{"formula": "VSnSe4", "sg": "C2/m", "case": "sheet, 2 layers", "xc": "PBEsol", "average DOS within approximately ±0.2 eV of the Fermi level [states/eV per atom]": 0.476, "max. atomic spin moment ms [Bohr magnetons]": 0.756}
{"formula": "RbAgHfTe3", "sg": "P21/m", "case": "(010) slab, 8.3 Å thin film", "xc": "PBEsol", "mean NN distance [angstrom]": 2.856, "slab thickness between the outermost nuclei [angstrom]": 7.539, "minimum distance between any two atoms [angstrom]": 2.676}
{"formula": "ordered Al0.25Ga0.75N", "sg": "P-43m", "xc": "PBEsol", "mass per unit volume [g cm⁻³]": 5.446, "mean NN distance [angstrom]": 1.915, "length of lattice vector a [angstrom]": 4.466, "mean separation ⟨d⟩ between gallium and its 4 closest neighbors [angstrom]": 1.947, "mean separation ⟨d⟩ between aluminum and its 4 closest neighbors [angstrom]": 1.895}
{"formula": "W2TaMoGe2Si6", "sg": "I4mm", "xc": "PBEsol", "mean atomic volume [A^3/atom]": 14.0}
{"formula": "ordered Sn0.25Ge0.25Si0.5CrSe3", "case": "sheet", "xc": "HSE06", "remark": "doubtful: it includes the strain energy of another functional's geometry", "mixing energy relative to isostructural GeCr2SiSe6 and SnCr2SiSe6 sheets [meV/atom]": 1.409}
{"formula": "orthorhombic diantimony triselenide", "case": "sheet, layer number N = 1", "experiment": "Sb2Se3 (orthorhombic, Pbnm setting, Pnma): ionisation energy = 5.13 eV ((100) face, XPS valence band edge and secondary electron cut-off)", "xc": "rev-vdW-DF2", "ionization potential [eV]": 5.40}
{"formula": "NbMnP", "sg": "Pnma", "case": "(010) slab, 3.6 Å thin film", "xc": "PBEsol", "average DOS within approximately ±0.2 eV of the Fermi level [states/eV per atom]": 0.866, "spin polarization P close to the Fermi level [%]": 9.03, "max. atomic spin moment ms [Bohr magnetons]": 1.530}
{"formula": "ordered Hf0.5Zr0.5C", "sg": "P4/mmm", "case": "neutral point defect V_Zr, cell size N_atoms = 32", "xc": "r2SCAN", "mean outward NN displacement Δr around the defect [angstrom]": 0.097, "largest host-atom relaxation distance [angstrom]": 0.100}
{"formula": "InAlO3", "sg": "R3", "xc": "MACE-MPA-0+D3(BJ) (machine-learned potential)", "ΔEf [eV atom⁻¹]": -2.39}
{"formula": "ordered Hf0.5Zr0.5", "sg": "P-6m2", "case": "(11-20) slab, 6.3 Å thin film", "xc": "PBEsol", "remark": "doubtful", "average DOS within approximately ±0.2 eV of the Fermi level [states/eV per atom]": 1.102}
{"formula": "ordered CuBr0.75Cl0.25", "sg": "P-43m", "xc": "PBEsol", "mass per unit volume [g cm⁻³]": 5.237, "mean NN distance [angstrom]": 2.342, "length of lattice vector a [angstrom]": 5.516, "mean separation ⟨d⟩ between chlorine and its 4 closest neighbors [angstrom]": 2.294, "mean separation ⟨d⟩ between bromine and its 4 closest neighbors [angstrom]": 2.422}
{"formula": "SnSb2Se2Te2", "sg": "R3m", "case": "sheet, layer number N = 1", "xc": "PBE+D3(BJ)", "cleavage energy [J m⁻²]": 0.50}
{"formula": "TiSi2O6", "sg": "C222", "case": "neutral point defect F_i, cell size N_atoms = 36", "xc": "PBE", "M_tot per cell [Bohr magnetons]": 1, "max. atomic spin moment ms [Bohr magnetons]": 0.225}
{"formula": "CsCl-type caesium hydride", "sg": "Pm-3m", "experiment": "CsH (Fm-3m): band gap = 4.4 eV (at zero pressure)", "xc": "PBE0@PBE", "calculated largest spacing between adjacent energy levels near the Fermi level [eV]": 4.213, "calculated E_LUMO − E_HOMO [eV]": 4.213}
{"formula": "Ge3Si2C", "sg": "P3m1", "xc": "optB88-vdW", "average DOS within approximately ±0.4 eV of the Fermi level [states/eV per atom]": 0.118}
{"formula": "NiCu5", "case": "(010) film, approx. thickness 11 Å, Fe instead of the outermost Cu", "xc": "optB88-vdW", "work function φ [eV]": 4.43}
{"formula": "Pd5Cu2", "sg": "C2/m", "case": "(100) slab, 5.5 Å thin film", "xc": "PBE", "work function φ [eV]": 4.85}
{"formula": "MgZrNi2In", "sg": "Cmmm", "xc": "PET-OMat-S (machine-learned potential)", "mean atomic volume [A^3/atom]": 17.0}
{"formula": "vacancy-ordered double perovskite cesium hexaiodoplatinate(IV)", "xc": "LDA", "ΔEf [eV atom⁻¹]": -1.21}
{"formula": "NbCo2Al", "sg": "P4/mmm", "case": "(110) slab, 7.9 Å thin film", "xc": "PBE", "average DOS within approximately ±0.2 eV of the Fermi level [states/eV per atom]": 1.114}
{"formula": "PdPb2", "sg": "I4/mcm", "case": "(101) slab, 8.9 Å thin film", "xc": "LDA", "work function φ [eV]": 4.09}
{"formula": "Y2O3", "sg": "Pbcn", "experiment": "Y2O3 (Ia-3): volume = 14.89 Å³/atom (diffraction)", "xc": "r2SCAN", "mean atomic volume [A^3/atom]": 14.1}
{"formula": "SiC", "sg": "P63/mmc", "case": "(10-10) surface, 10.0 Å film", "experiment": "SiC (hexagonal, P63mc): mean surface energy = 3 J/m²", "xc": "MACE-MPA-0 (machine-learned potential)", "E_surf [J m⁻²]": 1.65}
{"formula": "LiFeP", "sg": "P4/nmm", "case": "neutral point defect V_P, cell size N_atoms = 24", "xc": "PBEsol", "average DOS within approximately ±0.4 eV of the Fermi level [states/eV per atom]": 0.519, "spin polarization P close to the Fermi level [%]": -29.96, "M_tot per cell [Bohr magnetons]": 5.637, "max. atomic spin moment ms [Bohr magnetons]": 1.586}
{"formula": "trigermanium tetranitride", "sg": "I-43d", "experiment": "Ge3N4 (Fd-3m): Vickers hardness = 25 GPa (load 5 N)", "xc": "PET-OMat-S+D3(BJ) (machine-learned potential)", "estimated Vickers hardness (empirical correlation) [GPa]": 14.59, "aggregate compressional wave velocity VP [km/s]": 7.447, "vt (polycrystal) [km/s]": 4.122, "ΘD (elastic) [K]": 607.0}
{"formula": "cinnabar-type cadmium(II) telluride", "case": "(10-10) slab, 5.2 Å thin film", "experiment": "CdTe (phase not stated): ionisation energy = 5.78 eV (photothreshold)", "xc": "PBE+D3", "ionization potential [eV]": 5.21}
{"formula": "ordered Cd0.4Hg0.4Zn0.2S", "sg": "Imm2", "case": "(100) slab, 6.1 Å thin film", "xc": "PET-OMat-S (machine-learned potential)", "E_surf [J m⁻²]": 0.31}
{"formula": "BiSbSeTe2", "sg": "C2/m", "case": "sheet, 2 layers", "xc": "HSE06@PBE", "ionization potential [eV]": 4.97}
{"formula": "MgCdZnO3", "sg": "P3m1", "xc": "PBE", "lowest zone-centre optic mode frequency (negative when imaginary) [cm⁻¹]": 59.77}
{"formula": "Ti5S8", "sg": "C2/m", "case": "point defect N_S (site 2 of 3), site fraction 1/16", "xc": "PET-OMat-S (machine-learned potential)", "substitution energy E_sub [eV]": 0.66}
{"formula": "MnP-type platinum monogermanide", "sg": "Pnma", "case": "(001) slab, 6.1 Å thin film", "experiment": "bulk PtGe (B31, Pnma): band gap = 0 eV (a metal, no gap)", "xc": "PBEsol", "calculated energy gap [eV]": 0.00}
{"formula": "zinc-blende beryllium selenide", "xc": "LDA", "mean atomic volume [A^3/atom]": 16.5}